compound, space group, system, method, remark, CBM depth below vacuum [eV], experimental value
Mg₂AgInS₄(0 1 0) slab, Cm, 6.1 Å film, DFT-PBEsol, -, 4.27, -
InGa₃Te₂Se₂, Cm, "two-dimensional (2D) nanosheet, 1 layer", r²SCAN+D3(BJ), doubtful, 4.29, -
GaB₂P₃(1 0 0) slab, Imm2, 8.4 Å film, N12, -, 4.49, -
Sc4SnC2Se, P-6m2, "(11-20) surface, 8.5 Å film", mTASK, -, 2.67, -
RbScGeCl6, P312, "(11-20) surface, 6.7 Å film", DFT-r2SCAN, -, 3.41, -
orthorhombic lithium indium disulfide(1 0 0) slab, -, 13.8 Å film, DFT-PBEsol, -, 4.24, -
Cd₃O₂Cl₂(0 0 1) slab, P2₁/c, 8.9 Å film, DFT-r2SCAN, -, 4.51, -
In₂Al₂N₃P(112̄0) slab, P3m1, 8.5 Å film, DFT-HSE06, -, 3.91, -
Na3ScBr6, P-31c, "(0001) surface, 12.9 Å film", DFT-PBEsol, -, 4.01, -
Pb4SnS5, C2/m, "(100) surface, 12.0 Å film", HISS+SOC, -, 3.83, -
AgGaTe₂ (silver gallium ditelluride), R3m, "(112̄0)-oriented surface, 6.7 Å film", HISS+SOC, -, 4.54, -
Mg₂Cd₃S₃Te₂(112̄0) slab, R3m, 4.3 Å film, SCAN+rVV10, -, 3.37, -
NaCl (common salt), -, "(0 0 1)-oriented surface, 8.4 Å film", MS2, -, 1.19, NaCl (Fm-3m): electron affinity = 0.8 eV (published photoelectric threshold minus luminescence-excitation gap)
VOF3, -, sheet, BEEF-vdW, -, 6.54, -
ZrTeHI, R3m, "two-dimensional (2D) nanosheet, 1 layer", HISS, doubtful, 2.47, -
CdMn₂Br₆, -, "point defect v_Br⁰ in a sheet, 36-atom cell", DFT-HSE06, -, 3.14, -
ordered Cs₀.₇₅Na₀.₂₅Te(0 1 0) slab, Immm, 12.9 Å film, DFT-r2SCAN, -, 2.81, -
InGa2Al3P6, C2, "(100) surface, 17.6 Å film", DFT (LDA), -, 4.52, -
SnAt₂, -, "point defect In_Sn in a sheet, 1 in 12", DFT-HSE06, -, 4.62, -
LaZnPS(112̄0) slab, R3̄m, 8.6 Å film, DFT-HSE06, -, 2.46, -
tetragonal perovskite cesium strontium chloride(1 0 0) slab, -, 7.8 Å film, DFT-r2SCAN, -, 1.48, -
Zr₂N₂O(1 0 0) slab, I4/mmm, 8.0 Å film, DFT-HSE06, -, 2.00, -
KScRu₂O₆(1 0 0) slab, Imm2, 5.6 Å film, HSEsol, doubtful: this k-mesh is coarse for a metal, 3.28, -
Ga2AlP3, Cc, "(010) surface, 17.3 Å film", TASK, -, 3.81, -
In₂SSeTe, Cm, "two-dimensional (2D) nanosheet, 2 layers", TASK, doubtful, 4.91, -
Tl2SeCl2Br4, I4/m, "(101) surface, 17.4 Å film", EV93, -, 4.11, -
InGa₂B₂Sb₅(112̄0) slab, R3m, 4.1 Å film, DFT-r2SCAN, -, 3.95, -
Pt₃Se₄Te₂, -, two-dimensional (2D) nanosheet, DFT-HSE06, doubtful, 3.60, -
RbMgCrBr₆(112̄0) slab, P312, 13.3 Å film, DFT-HSE06, -, 5.01, -
ordered PbS₀.₂Te₀.₈(112̄0) slab, R3̄m, 4.5 Å film, DFT-PBEsol, -, 3.54, -
BiAlO₃, -, "(001) thin film, about 10 Å thick (on the ordered crystal's own axes), with Y for the outermost Bi", mBEEF, -, 2.63, -
W₂Mo₃S₅Se₅, Cm, "two-dimensional (2D) nanosheet, 2 layers", vdW-DF2, doubtful, 4.54, -